Calculated properties

* C14H12N2O4 (No. 2), -0.8% biaxial strain in the (001) plane: r2SCAN+rVV10 (remark: doubtful: the cell may not be fully relaxed) CBM effective mass 3.10 m0
* Ga5Al3As8 (R3m), +1% uniaxial strain along [11-20]: r²SCAN c-axis length 78.42 Å, D_calc 4.659 g/cc, ⟨d_NN⟩ 2.455 Å, smallest first-neighbour distance of arsenic 2.452 Å, longest As bond length in the first coordination shell 2.468 Å, average strain perpendicular to the loading direction -0.230 %
* chalcopyrite CuBSe2 (I-42d), -3% biaxial strain in the (001) plane: SOGGA11 photon energy at which the absorption coefficient reaches 10 μm⁻¹ 2.396 eV, power reflection coefficient at 589 nm 36.34 %, RI at 589 nm 4.032, 589 nm extinction coefficient 0.117, RI at 193 nm 2.465, 193 nm extinction coefficient 2.120
* VC (No. 194), started as wurtzite: r²SCAN atomic volume 10.5 Å^3/atom; vs measured: VC (Fm-3m): volume = 9.14 Å³/atom (diffraction)
* Pb4GeS2Se3 (No. 166), -1.5% biaxial strain in the (11-20) plane: LDA calculated bandgap 0.00 eV
* SrAg2GeS4 (No. 31): SCAN CBM effective mass 0.23 m0
* MnCu3Te4 (No. 215): PBEsol atomic volume 23.7 Å^3/atom
* MnGeS3 (Cmcm): PBEsol formation enthalpy -0.26 eV per atom
* SrCaSc4O8 (No. 38): PBEsol (remark: doubtful) harmonic mean of the directional hole effective masses 1.322 m0
* Sr2Ta2O7 (Cmc21), +1.5% uniaxial strain along [010]: PBEsol (remark: doubtful) harmonic mean of the directional hole effective masses 1.825 m0
* TbPtBi (No. 216), on the lattice of TbPtSb: LDA (VWN) magnetization M 1.99 μB per atom
* PdIn (Pm-3m): PBEsol+SOC atomic volume 17.1 Å^3/atom
* ScCrO4 (I41/amd), started as Fddd: PBEsol atomic volume 11.5 Å^3/atom
* Sn4C3O (R-3m): LDA (remark: doubtful: it includes the strain energy of another functional's geometry) formation enthalpy 0.63 eV per atom
* AgCu2S2O10 (No. 12): PBEsol atomic volume 12.1 Å^3/atom
* Pb5CdSeTe5 (No. 156): HSE06 D_calc 7.939 g/cc, ⟨d_NN⟩ 3.145 Å, a-axis length 4.514 Å, c-axis length 22.11 Å, mean bond length between the Cd site and its 6 nearest neighbours 3.027 Å
* Pd2CuSn (No. 123): LDA DOS near E_F (about ±0.2 eV) 0.391 states/eV per atom, mean Fermi velocity ⟨v_F⟩ 6.797 10⁵ m/s
* LuSc3O6 (No. 148): MACE-MPA-0 (machine-learned potential) B_0 137 GPa
* MoMn2Al5 (No. 139): PBEsol D_calc 5.139 g/cc, ⟨d_NN⟩ 2.584 Å, a-axis length 3.802 Å, c-axis length 15.23 Å, mean bond length between the Mo site and its 12 nearest neighbours 2.784 Å
* LiZnGe (No. 194): r²SCAN B_0 56 GPa
* CsPbBr3 (P4/mbm), -1.2% biaxial strain in the (001) plane: PBEsol calculated bandgap 1.50 eV
* alpha-O (C2/m), -3% biaxial strain in the (100) plane: LDA largest local magnetic moment (spin contribution) 0.805 μB, E_strain 1.155 meV atom⁻¹, mean biaxial stress (tension positive) -0.463 GPa
* PtAgIr6 (No. 123): r2SCAN+SOC DOS near E_F (about ±0.2 eV) 1.343 states/eV per atom
* YGaAl2N4 (C2/m), on the lattice of InGaAl2N4: TASK CBM effective mass 0.45 m0